| compound | symmetry | system | functional | result | experimental value |
|---|---|---|---|---|---|
| high quartz (SiO2) | - | shear strain of +3.6% between the [0001] and [11-20] directions | CHGNet 0.3.0 (machine-learned potential) | elastic strain energy 1.417 meV per atom; stress in shear 1.131 GPa | - |
| MnI2 | C2/m | +2.4% uniaxial strain along [010] | rev-vdW-DF2 | net magnetic moment μ 0.00 μ_B/atom | - |
| HfSiO4 | P-42_1m | under 2.5 GPa pressure | PET-MAD-S 1.6 (machine-learned potential) | V/N 9.9 Å^3/atom | HfSiO4 (I41/amd) at ambient pressure: volume = 10.73 Å³/atom (diffraction) |
| PbZrO3 | Amm2 | (001) plane strained biaxially by +3% | PBEsol | V/N 14.9 Å^3/atom | unstrained PbZrO3 (Amm2): volume = 14.36 Å³/atom (diffraction) |
| Ba2TiSnO6 | P4/mmm | - | CHGNet 0.3.0+D3(BJ) (machine-learned potential) | V/N 13.6 Å^3/atom | - |
| TiMoN2 | P-6m2 | at 6 GPa | PBE | calculated band gap 0.00 eV | - |
| PtCoAl2 | Fm-3m | - | LDA | net magnetic moment μ 0.17 μ_B/atom | - |
| GeYSbS4 | I-4m2 | at 2 GPa | PBEsol | calculated band gap 0.00 eV | - |
| GdGa2AlO6 | R3 | uniaxial strain ε = +1.5% along [0001] | PBEsol | V/N 10.4 Å^3/atom | - |
| wurtzite BeS | - | - | GW (G0W0@LDA) | calculated min. direct gap 6.760 eV | - |
| Bi4Te2Se | R-3m | uniaxial strain ε = -0.8% along [1-100] | PBE+D3(BJ) | elastic strain energy 0.306 meV per atom; uniaxial stress σ (positive in tension) -0.383 GPa | - |
| AlBN2 | P3m1 | -4.5% biaxial strain in the (0001) plane, other dimensions held | GW (G0W0@PBEsol) | calculated min. direct gap 6.637 eV | - |
| As2S3 | - | free-standing 2D crystal, uniaxial strain of +2% in the sheet plane, transverse to the shortest primitive vector, no Poisson relaxation | PBEsol | avg. NN distance r_NN 2.273 Å; thickness excluding van der Waals radii 2.692 Å; distance from sulfur to the closest atom in its first coordination shell 2.261 Å; largest S–ligand distance in the first coordination shell 2.319 Å | - |
| Ge5C7 | Cm | (010) plane strained biaxially by -0.75% | PBEsol | D(E) averaged from about 0.4 eV below to about 0.4 eV above E_F 0.177 states/eV per atom; elastic strain energy 0.697 meV per atom; mean in-plane normal stress in the tension-positive convention -1.152 GPa | - |
| Hf2InC MAX phase | P63/mmc | +1.2% uniaxial strain along [1-100] | LDA | D(E) averaged from about 0.2 eV below to about 0.2 eV above E_F 0.250 states/eV per atom | - |
| TiSnS4 | P-3m1 | - | rev-vdW-DF2 | V/N 21.0 Å^3/atom | - |